Simulation summary

Task: estimate the r2SCAN+U result for the O6 Si2 W1 (100) surface (C2/c) (terminated by 2 O over Si, from the bulk band edges).
Answer: CBM depth below vacuum 3.6 eV

Q: What does r2SCAN+rVV10 give for a neutral vacant Sn site in Ba1 S5 Sn2 (Pccn) (Sn-rich)?
A: The net magnetic moment change Δμ is 0.0 μB.

Q: What does r2SCAN+rVV10 with HSE06 band edges give for interstitial Li in β-PbO (Pbcm)?
A: The unpaired electron number in the q = +1 state is 0.00 and the unpaired electron number in the q = 0 state is 1.

Measurements on TiAl2 (Cmmm) find a volume of 16.09 Å³/atom (diffraction).
Task: estimate the DFT-r2SCAN result for r-TiAl2.
Answer: average volume per atom 16 Å3/atom